Comparing methods with experiment: lattice constant c

CoI2 (P-3m1)
- calculated, rev-vdW-DF2: 6.244 Å
- measured: 6.65 Å (CdI2 type)
- measured: 6.663 Å (CdI2 type)

CeRu2Si2 (I4/mmm)
- calculated, DFT (LDA): 9.533 Å
- calculated, DFT-r2SCAN: 9.716 Å
- calculated, DFT-HSE06: 9.792 Å
- calculated, DFT-PBE: 9.708 Å
- calculated, PBE0: 9.789 Å
- measured: 9.797 Å (body-centred tetragonal ThCr2Si2 type, diffraction)
- measured: 9.794 Å (diffraction)
- measured: 9.78 Å (ThCr2Si2 type)

Zr5Pt3 (P63/mcm)
- calculated, DFT-r2SCAN: 5.371 Å
- measured: 5.384 Å (hexagonal Mn5Si3-type, 300 K, powder XRD)

Tm3Ni13B2 (P6/mmm)
- calculated, DFT-PBE: 10.87 Å
- measured: 10.933 Å (298 K)
- measured: 10.865 Å (298 K)

BaLa2ZnO5 (I4/mcm)
- calculated, HSE06+D3: 11.46 Å
- calculated, DFT-PBEsol: 11.52 Å
- calculated, r²SCAN+D4: 11.56 Å
- calculated, PBE0: 11.59 Å
- calculated, DFT-HSE06: 11.59 Å
- measured: 11.591 Å (diffraction)
- measured: 11.598 Å (tetragonal, x-ray powder Rietveld refinement)

CsMnP (P4/nmm)
- calculated, DFT-PBEsol: 12.1 Å
- measured: 8.788 Å (295 K, neutron powder diffraction)
- measured: 8.737 Å (powder, 5 K, neutron diffraction)

Ca4PtO6 (R-3c)
- calculated, DFT-PBEsol: 11.18 Å
- measured: 11.264 Å (296 K, diffraction)

U2O2Te (I4/mmm)
- calculated, DFT-PBEsol: 12.15 Å
- measured: 12.564 Å (X-ray diffraction)
- measured: 12.5 Å (tetragonal)

YBi2O4I (P4/mmm)
- calculated, DFT-PBEsol: 9.488 Å
- measured: 9.552 Å (diffraction)

Pb2Bi2Te5 (P-3m1)
- calculated, rVV10: 18.39 Å
- calculated, r²SCAN+rVV10: 18.43 Å
- calculated, rev-vdW-DF2: 18.2 Å
- measured: 17.86 Å
- measured: 17.5 Å (hexagonal)

BaAuSn3 (I4mm)
- calculated, DFT-r2SCAN: 11.17 Å
- measured: 11.111 Å (293 K, diffraction)

Sc2Rh5CuB2 (P4/mbm)
- calculated, DFT-r2SCAN: 3.047 Å
- measured: 3.029 Å (298 K)

Bi3S3O2 (I4/mmm)
- calculated, rVV10: 43.19 Å
- calculated, HSE06+D3: 42.58 Å
- calculated, r²SCAN+D3(BJ): 42.43 Å
- calculated, rev-vdW-DF2: 42.56 Å
- measured: 41.285 Å (diffraction)

NpNi2Ge2 (I4/mmm)
- calculated, DFT-PBEsol: 9.821 Å
- measured: 9.556 Å (ThCr2Si2 type)

AgAlO2 (P63/mmc)
- calculated, DFT-PBE: 12.35 Å
- calculated, DFT-PBEsol: 12.18 Å
- calculated, DFT-r2SCAN: 12.25 Å
- calculated, DFT-HSE06: 12.22 Å
- measured: 12.219 Å (2H, single crystal, X-ray diffraction)

RbO4I (I41/a)
- calculated, DFT-HSE06: 13.13 Å
- calculated, DFT-PBE: 13.45 Å
- measured: 13.05 Å (scheelite type)
- measured: 12.964 Å (scheelite type)
- measured: 12.94 Å (scheelite type)
- measured: 13.052 Å (tetragonal H0_4)